Calculated properties

With DFT-r2SCAN, we obtain for gold substituting for magnesium in MgLaCuGa2 [I-4m2] (1/5 substitution) a lattice constant a of 4.350 Å, a lattice parameter c of 10.72 Å, an average distance from the dopant site to its 4 nearest neighbors of 2.535 Å and a relative change in volume per atom of -0.783 %.
Calculations on Zr6C5 [C2/m] with DFT-r2SCAN yield a lattice constant a of 5.786 Å, a b lattice parameter of 10.00 Å and a lattice parameter c of 5.785 Å.
With rVV10, we obtain for 2H-WSe2 [P63/mmc] a lattice constant a of 3.352 Å and a lattice parameter c of 13.18 Å. In the lab, it shows a = 3.286 Å (2H).
Calculations on Mg2Ta2Ir3 [R-3m] with DFT-r2SCAN yield a lattice constant a of 4.433 Å and a lattice parameter c of 21.71 Å.
Calculations on silver substituting for rhodium in Rh6B2Sn3Bi2 [P-62m] (1/12 substitution) with DFT-r2SCAN yield a lattice constant a of 6.726 Å, a lattice parameter c of 5.701 Å, an average distance from the dopant site to its 2 nearest neighbors of 2.389 Å and a relative change in volume per atom of 1.998 %.
Calculations on In2Ga4P5Sb [Cm] with DFT-r2SCAN yield a lattice constant a of 13.35 Å, a b lattice parameter of 4.032 Å and a lattice parameter c of 11.47 Å.
With r2SCAN+D3(BJ), we obtain for PdSeS [P3m1] a lattice constant a of 3.653 Å, a lattice parameter c of 4.773 Å, a crystal density of 6.546 g/cm³, a nearest-neighbor distance averaged over all atoms of 2.448 Å and an average spacing between neighboring layers of 4.773 Å.
Calculations on SmPtSn [P-62m] with DFT-PBEsol yield a lattice constant a of 7.455 Å and a lattice parameter c of 4.130 Å. As measured, it has a = 7.501, c = 4.076 Å (Guinier X-ray powder diffraction).